Calculated properties

Q: What does DFT (PBEsol) give for InPdPt (space group No. 12)?
A: The K$_{0}$ is 179 GPa.

Q: What does MACE-MPA-0 (machine-learned potential) give for NbPd2Al (space group P4/mmm)?
A: The K$_{0}$ is 169 GPa.

Q: What does SevenNet-l3i5+D3(BJ) (machine-learned potential) give for Sn$_{2}$HgZnO$_{6}$ (space group No. 146)?
A: The K$_{0}$ is 162 GPa.

Task: estimate the DFT (r2SCAN) result for zircon-type ScVO4 (space group I41/amd).
Answer: K$_{0}$ 164 GPa
Experimentally, it has a bulk modulus of 178 GPa (zircon, 300 K, high-pressure powder XRD).

Q: What does PET-OMAD-S (machine-learned potential) give for InAlO3 (space group R3c)?
A: The K$_{0}$ is 174 GPa.

Q: What does hybrid DFT (HSE06) give for Y$_{2}$SiAlC (space group No. 123)?
A: The K$_{0}$ is 101 GPa.

Task: estimate the PET-MAD-S 1.6 (machine-learned potential) result for AgMgP (space group No. 129).
Answer: K$_{0}$ 84 GPa

Q: What does PET-OMAD-S (machine-learned potential) give for HfSnO$_{3}$ (space group No. 11)?
A: The K$_{0}$ is 87 GPa.

Q: What does MACE-MPA-0 (machine-learned potential) give for Hf$_{4}$O (space group No. 221)?
A: The K$_{0}$ is 142 GPa.

Task: estimate the DFT (PBEsol) result for IrPt2Fe (space group Pmmm) (remark: not the ground state).
Answer: K$_{0}$ 271 GPa

Task: estimate the PET-OMat-S (machine-learned potential) result for BiGaWO6 (space group P312).
Answer: K$_{0}$ 135 GPa

Q: What does MACE-MPA-0 (machine-learned potential) give for SnSbAsO$_{6}$ (space group No. 149)?
A: The K$_{0}$ is 107 GPa.